Computed values

HSE06, intrinsic part, bands filled at 300 K run on Bi1 Po1 Sb1 in P3m1, no. 156 finished: spin Hall conductivity σ_SH from the HSE06 hybrid functional = 805 ħ/e S/cm, HSE06 spin Hall conductivity with spin polarization parallel to the spin current = 51 ħ/e S/cm
DFT-r2SCAN run on Ca2 N1 Na5 in R-3m, no. 166 finished: atomic volume = 31.6 Å3/atom
DFT-r2SCAN run on G-lanthanum pyrosilicate in P21/c, no. 14 finished: heat of formation = -3.48 eV/atom
DFT-r2SCAN run on β1-NiZn in P4/mmm finished: atomic volume = 11.6 Å3/atom; vs experimental value: volume 12.19 Å³/atom (diffraction)
DFT-r2SCAN run on TaFeCo4 in P4/mmm finished: crystallographic density D_x = 10.57 g/cm³, atomisation energy per atom = 5.33 eV/atom, DOS(E_F) = 0.643 per eV per atom
DFT-r2SCAN run on Nb1 Ru2 Ti1 in Fm-3m, no. 225, (111) surface finished: E_surf = 2.50 J m-2
DFT-HSE06 run on Al1 B2 N3 in Imm2, no. 44 finished: heat of formation = -1.12 eV/atom
DFT-r2SCAN run on ordered CdTe0.25S0.75 in P3m1, no. 156, (10-10) surface finished: E_surf = 0.31 J m-2
r2SCAN+rVV10 run on ordered Zr0.5Ti0.5Te2 in P2/m, no. 10, (001) surface finished: E_surf = 0.19 J m-2
DFT-r2SCAN run on Gd2GeO5 in P21/c finished: heat of formation = -3.09 eV/atom
DFT-r2SCAN run on Co3 O6 Y1 in Pnma, no. 62 finished: compression modulus = 226 GPa
DFT-r2SCAN run on KYMg2Se4 in P-3m1 finished: net magnetization = 0.00 Bohr magnetons per atom
DFT-r2SCAN run on Ni1 Pt1 S2 in P42/m, no. 84 (remark: without scattering by electrons) finished: r2SCAN-BTE κ_l ∥ a at 300 K = 23.85 W/m·K, phonon thermal conductivity along b at 300 K from r²SCAN Boltzmann transport calculations = 23.85 W/m·K, lattice contribution to the c-axis thermal conductivity at 300 K from Boltzmann transport theory at the r2SCAN level = 15.85 W/m·K, average lattice thermal conductivity κ_L at 300 K without isotope scattering (Boltzmann transport equation, r2SCAN) = 21.64 W/m·K, κ_L along the highest-κ direction at 300 K (r2SCAN, BTE) = 23.85 W/m·K
r2SCAN+U run on Fe2TiO5 (iron(III) titanate) in P-1, no. 2 finished: heat of formation = -2.27 eV/atom; vs experimental value: Fe2TiO5 (pseudobrookite, Cmcm): formation enthalpy -1753.5 kJ/mol, or -2.2717 eV/atom (298 K)
r2SCAN+rVV10 run on Ge7As7P24 in P-1, gap: HSE06, wavelength: 589, thickness: 500 finished: calculated Kane parameter E_p for the transition across the lowest direct bandgap = 0.97 eV
DFT-r2SCAN run on Mg8 N16 Sn7 Ti1 in R-3m, no. 166 finished: compression modulus = 181 GPa